Simulation summary

At the GGA-PBE level, a (100)-cut slab of TiNiSi2 (slab thickness of about 8 Å, indexed in the ordered cell, Ti atoms nearest the surface replaced with Zr) shows a WF of 3.9 eV.
At the PW91 level, Nb2CN(11-20) (P3m1) (slab thickness = 4.9 Å) shows a WF of 3.9 eV.
According to rev-vdW-DF2, a 2D sheet of CrMnP2S6 (C2) (1 layer thick) has a WF of 4.7 eV.
At the rev-vdW-DF2 level, a 2D sheet of CoI2 (P-3m1) (1 layer thick) shows a WF of 4.8 eV.
According to GGA-PBEsol, FeCo2Si6(10-10) (P-3m1) (slab thickness = 6.5 Å) (remark: doubtful) has a WF of 4.8 eV.
According to r²SCAN, a neutral Se antisite on the As site (6-fold site) in a sheet of As2Se3 (calculated in a cell of 30 atoms) has a WF of 4.4 eV.
According to optB86b-vdW, a 2D sheet of 1T-TiSe2 (P-3m1) (number of layers: 4) has a WF of 5.5 eV.
According to r²SCAN, the (110) surface of B2 WMo (Pm-3m) (17.8 Å film) has a WF of 4.6 eV.
At the RPBE level, CoPd2Ni(110) (Pmm2) (slab thickness = 4.3 Å) shows a WF of 4.8 eV.
At the PW91 level, TiTaSi4(010) (Amm2) (slab thickness = 5.3 Å) shows a WF of 4.7 eV.
At the PBE+D3(BJ) level, a 2D sheet of PtTe (R-3m) (number of layers: 3) shows a WF of 4.5 eV.
At the GGA-PBEsol level, a 2D sheet of ordered W0.25Mo0.75Se0.5Te1.5 (Pm) (number of layers: 2) (remark: doubtful) shows a WF of 4.8 eV.
At the GGA-PBE level, L10 NiPt(110) (P4/mmm) (slab thickness = 7.7 Å) shows a WF of 5.3 eV.
According to GGA-PBE, the (110) surface of rock-salt TiC (Fm-3m) (4.6 Å film) has a WF of 4.0 eV. Experimentally, it has a work function of 3.7 eV ((110) face).
At the rev-vdW-DF2 level, FeB-type TiB(001) (slab thickness = 9.0 Å) shows a WF of 3.9 eV.
At the LDA level, PtCu2(001) (I4/mmm) (slab thickness = 19.6 Å) shows a WF of 4.8 eV.
At the WC level, hexagonal close-packed Lu(11-20) (slab thickness = 5.2 Å) shows a WF of 2.4 eV. In experiments on Lu (hcp, P63/mmc), the work function is 3.3 eV.
At the GGA-PBEsol level, ordered W0.6Mo0.4(010) (Fmmm) (slab thickness = 4.4 Å) shows a WF of 4.6 eV.
At the PBE+D3 level, ordered Mg0.5Zn0.5O(010) (Cmmm) (slab thickness = 3.9 Å) shows a WF of 4.4 eV.
According to GGA-PBE, the (001) surface of Ti2SiGe3 (P2/c) (8.7 Å film) has a WF of 3.9 eV.
At the GGA-PBE level, Si2CGe(11-20) (R3m) (slab thickness = 5.3 Å) shows a WF of 5.0 eV.
According to RPBE, RuNiSi2(110) (P4/mmm) (slab thickness = 6.2 Å) has a WF of 4.5 eV.
According to PBEsol+U, NiO(001) (Fm-3m) (slab thickness = 12.3 Å) (remark: doubtful) has a WF of 4.3 eV. Experiment gives NiO (Fm-3m) a work function of 6.3 eV (photoemission spectroscopy).
At the r²SCAN level, face-centered cubic Ti(110) (slab thickness = 10.0 Å) shows a WF of 3.3 eV. Experimentally, Ti (P63/mmc) has a work function of 4.33 eV (approximate).
At the r²SCAN level, CoNiAs2(010) (Pnnm) (slab thickness = 12.5 Å) shows a WF of 5.1 eV.
According to GGA-PBEsol, the (110) surface of FePt2Ni (Pmmm) (6.5 Å film) has a WF of 5.3 eV.
At the revPBE+D3(BJ) level, a 2D sheet of HgSiCSe (biaxial strain ε_∥ = +1.5%) (remark: doubtful) shows a WF of 4.1 eV.
According to optB88-vdW, Ge2Sb2Te5(010) (Cm) (slab thickness = 9.0 Å) (remark: doubtful) has a WF of 4.7 eV. When Ge2Sb2Te5 (metastable rock salt, Fm-3m) is measured, the work function is 5.1 eV (film, (111) face, laser photoemission).
According to r²SCAN, Ni2Al5(11-20) (R-3m) (slab thickness = 4.3 Å) has a WF of 4.5 eV.
At the GGA-PBE level, As substituting for Se in a sheet of PtSe2 (1 out of 24) (remark: doubtful) shows a WF of 5.3 eV.
According to rev-vdW-DF2, a (110)-cut slab of Cs2WCl6 (film thickness ~7 Å) has a WF of 4.3 eV.
According to RPBE, a 2D sheet of HfSeTe (remark: doubtful) has a WF of 4.7 eV.